4H-SiC, ε = +2.4% along [1-100], all other strain components zero | MACE-MPA-0 (machine-learned potential) (remark: without LO-TO splitting) | highest-frequency Γ mode without LO–TO splitting 864 1/cm; vs observed: unstrained SiC (3-layer polytype, F-43m): highest zone-centre phonon 795 cm⁻¹ (Raman)
SnSe, two-dimensional (2D) nanosheet, both in-plane lattice constants changed by +1.2% | DFT-r2SCAN (remark: without LO-TO splitting) | highest-frequency Γ mode without LO–TO splitting 208 1/cm
ZnTe, (001)-plane biaxial strain: +1.6% | DFT-r2SCAN (remark: without LO-TO splitting) | highest-frequency Γ mode without LO–TO splitting 172 1/cm; vs observed: unstrained ZnTe (zinc blende, F-43m): highest zone-centre phonon 177 cm⁻¹ (single crystal, 300 K, off-resonance Raman)
monoclinic Si (C2/m) | DFT-r2SCAN (remark: without LO-TO splitting) | highest-frequency Γ mode without LO–TO splitting 542 1/cm; vs observed: Si (diamond cubic, Fd-3m): highest zone-centre phonon 520 cm⁻¹ (single crystal, micro-Raman)